formula, symmetry, case, theory, "computed direct gap Eg,dir [eV]", experimental value
WS2, -, atomically thin sheet, MS2, 1.934, -
hexagonal ZnS, -, started as wurtzite, GW (G₀W₀@LDA), 3.362, "band gap = 3.91 eV (2H, 2 K, gap at Gamma)"
NbTaK2O6, No. 225, at 5 GPa, DFT (LDA), 1.811, -
rutile SnO2, -, +2.4% shear strain between [100] and [001], GLLB-SC, 3.015, SnO2 (P42/mnm): band gap = 3.6 eV (n-type)
Li3Bi, P63/mmc, -0.8% uniaxial strain along [0001], DFT-PBE, 0.886, -
AlGaIn2O6, No. 187, -, DFT (LDA), 1.835, -
ordered Sn0.2Si0.8C, No. 156, at 6 GPa, HSE06@PBE, 3.183, -
SnZrBa2O6, No. 123, at 12 GPa, HSE06@PBE, 5.820, "BaZr0.5Sn0.5O3 (alloy, Pm-3m) at ambient pressure: band gap = 4.2 eV (UV-vis diffuse reflectance at room temperature)"
thortveitite-type In2Ge2O7, -, -1% uniaxial strain along [001], DFT-PBEsol, 1.995, unstrained In2Ge2O7 (C2/m): band gap = 4.43 eV
Bi2K3PS6, No. 164, -, HSEsol, 1.206, -
ordered Hf0.5Zr0.5O2, No. 115, "+2.4% biaxial strain in the (001) plane, other dimensions held", GW (G₀W₀@LDA), 5.786, -
ordered Mg0.5Zn0.5F2, No. 65, "-2.25% biaxial strain in the (001) plane, other dimensions held", HSE06@PBE, 7.989, -